Calculated properties

At the LDA level, a neutral interstitial Cu atom in potassium hydride (space group Fm-3m, no. 225) (32-atom cell, H-rich growth conditions) (remark: doubtful: it includes the strain energy of another functional's geometry) shows a defect formation energy of 1.54 eV.
At the HSE level, an atomically thin sheet of MgSnAt4 shows a computed widest band gap in the vicinity of the Fermi level of 2.389 eV and a computed highest occupied to lowest unoccupied eigenvalue gap of 2.389 eV.
According to r²SCAN, a neutral vacancy on the In sublattice (6-fold site) in CsIn3 (space group F222, no. 22) (24 atoms/cell) (remark: doubtful: a label or description may not fit the structure that was computed) has a computed highest occupied to lowest unoccupied eigenvalue gap of 0.000 eV.
At the LDA level, a neutral Co-on-Sb antisite defect in cobalt antimonate (space group P-31m, no. 162) (27-atom cell, μi = μi(pure element)) (remark: not the ground state; doubtful: it includes the strain energy of another functional's geometry) shows a defect formation energy of 2.39 eV.
According to r2SCAN+rVV10, Ta on the Ga site in IGZO (space group R3m, no. 160) (1 out of 4) has a computed widest band gap in the vicinity of the Fermi level of 1.752 eV and a computed highest occupied to lowest unoccupied eigenvalue gap of 0.000 eV. In experiments on undoped InGaZnO4 (R-3m), the band gap is 3.27 eV (powder, optical gap).
According to SevenNet-l3i5 (machine-learned potential), Mg on the Li site in LiTiIrSi (space group F-43m, no. 216) (1 out of 16) has a ΔE_sub of 0.84 eV.
According to r²SCAN, Sr on the Lu site in M'-lutetium tantalate (space group P2/c, no. 13) (1 out of 4) has a lattice constant a of 5.095 Å, a b of 5.521 Å, a unit-cell edge length c of 5.317 Å, an average distance from the dopant site to its 8 nearest neighbors of 2.511 Å and a volumetric strain based on volume per atom of 4.271 %.
According to PBEsol+SOC, the HfCrN (100) surface (space group P4/nmm, no. 129) (4.6 Å thick film) (remark: doubtful) has a net spin moment of 0.41 μB/atom.
At the LDA level, As substituting for O (4-fold site) in bridgmanite (MgSiO3) (space group Pnma) (1 in 24) (remark: doubtful: it includes the strain energy of another functional's geometry) shows a ΔE_sub of 11.61 eV.
At the HSE12 level, the HgTlCl (100) surface (space group P4/nmm, no. 129) (8.7 Å thick film) shows a computed E_gap of 2.02 eV.
At the HSE06+BSE level, H8N2ClF (space group F-43m, no. 216) shows a binding energy of the first direct exciton of 1.052 eV, an energy of the first bright exciton of 6.040 eV and a n(589 nm) with excitonic effects of 1.684.
At the GGA-PBEsol level, the (0001) surface of CrRu3 (space group P63/mmc) (4.2 Å film) shows a mean nearest-neighbour distance of 2.403 Å, a distance between the top and bottom atomic planes of the slab of 1.957 Å and a minimum atomic pair distance r_min of 2.403 Å.